Compound & Space group & System & Theory & Remark & Result & experiment \\
\hline
CaHg5In2 & I4/mmm & - & DFT (r2SCAN) & - & formation enthalpy -0.23 eV atom⁻¹ & - \\
YHf2B6 & P6/mmm & - & DFT (r2SCAN) & - & volume 10.6 Å³ per atom & - \\
Zr6Sn2O & P4/mnc & - & r2SCAN, from the optical spectrum & - & plasma frequency of the Drude term 2.27 eV & - \\
KTaB2O6 & Pmn21 & - & DFT (r2SCAN) & - & D_calc 4.16 g cm⁻³; decomposition energy ΔEd (compound minus competing phases) 13 meV/atom; atomization energy per atom 6.59 eV atom⁻¹ & - \\
Cu2CoSiO5 & C2/m & - & r2SCAN+U & with a line 91% as strong at 882 cm⁻¹ & frequency of the most intense IR-active mode 934 cm⁻¹ & - \\
Zn2SnSiN4 & Pc & temperature: 300 & DFT (r2SCAN) & - & highest principal lattice thermal conductivity (LTC) at 300 K from an r2SCAN phonon BTE calculation 36.89 W/mK; isotopically pure average lattice thermal conductivity at 300 K (r2SCAN, BTE) 36.93 W/mK; 4-phonon to total scattering rate ratio for heat-carrying modes (phonon BTE, r2SCAN, 300 K) 3.8 %; κ-weighted median phonon MFP (r2SCAN, BTE, 300 K) 431.3 nm; a-axis lattice thermal conductivity at 300 K (r2SCAN, phonon BTE) 34.24 W/mK; κL along b at 300 K (r2SCAN, phonon BTE) 34.01 W/mK & - \\
M-type lutetium orthotantalate & - & - & Boltzmann equation in r2SCAN & - & wave-like tunneling fraction of the lattice thermal conductivity at 300 K from the Boltzmann transport equation with r2SCAN 6.83 %; lattice thermal conductivity anisotropy ratio κ_max/κ_min at 300 K (BTE, r2SCAN) 1.60; minimum principal component of κph(300 K) from the BTE at the r²SCAN level 4.25 W/mK; mean fractional phonon linewidth at T = 300 K from r²SCAN Boltzmann transport calculations 2.26 %; mean phonon thermal conductivity at 300 K calculated with the r2SCAN functional 5.7 W/mK & - \\
chalcopyrite copper gallium ditelluride & - & temperature: 300 & Boltzmann equation in the hybrid HSE06 & - & mean phonon thermal conductivity at 300 K from Boltzmann transport with the HSE06 hybrid functional 9.92 W/mK; lattice thermal conductivity along the least conductive direction at 300 K (BTE, HSE06) 9.73 W/mK; anisotropy factor κ_lat(max)/κ_lat(min) at T = 300 K from the BTE with the HSE06 hybrid functional 1.06; mean ratio of phonon linewidth to phonon frequency at 300 K from the Boltzmann equation with HSE06 force constants 1.08 % & thermal conductivity 8 W/(m K) (polycrystal, 295 K, laser flash with Dulong-Petit heat capacity) \\
Pt5Ge & C2/m & - & DFT (r2SCAN) & - & λep⟨(ħω)²⟩ with the r²SCAN functional 48 meV²; logarithmic average phonon frequency ω_log in r2SCAN 9.8 meV & - \\
Cu2SiS3 & Cmc21 & - & Boltzmann equation in r2SCAN & - & wave-like tunneling fraction of the lattice thermal conductivity at 300 K from the Boltzmann transport equation with r2SCAN 1.91 %; lattice thermal conductivity anisotropy ratio κ_max/κ_min at 300 K (BTE, r2SCAN) 1.09; minimum principal component of κph(300 K) from the BTE at the r²SCAN level 5.81 W/mK; mean fractional phonon linewidth at T = 300 K from r²SCAN Boltzmann transport calculations 2.98 %; mean phonon thermal conductivity at 300 K calculated with the r2SCAN functional 5.98 W/mK & thermal conductivity 2.3 W/(m K) (high-temperature form, 300 K) \\
Cd4Se3S & Pmn21 & - & strained cells' stresses (r2SCAN+rVV10) & - & longitudinal elastic constant cl (input to AMSET) 75 GPa & - \\
Ga2BiAs & I-42d & - & r2SCAN+rVV10 & without scattering by electrons & a-axis lattice thermal conductivity at 300 K (r2SCAN, phonon BTE) 11.43 W/mK; κL along b at 300 K (r2SCAN, phonon BTE) 11.43 W/mK; lattice thermal conductivity κL in the c direction at 300 K from the phonon BTE with the r2SCAN functional 10.29 W/mK; isotopically pure average lattice thermal conductivity at 300 K (r2SCAN, BTE) 11.10 W/mK; highest principal lattice thermal conductivity (LTC) at 300 K from an r2SCAN phonon BTE calculation 11.43 W/mK & - \\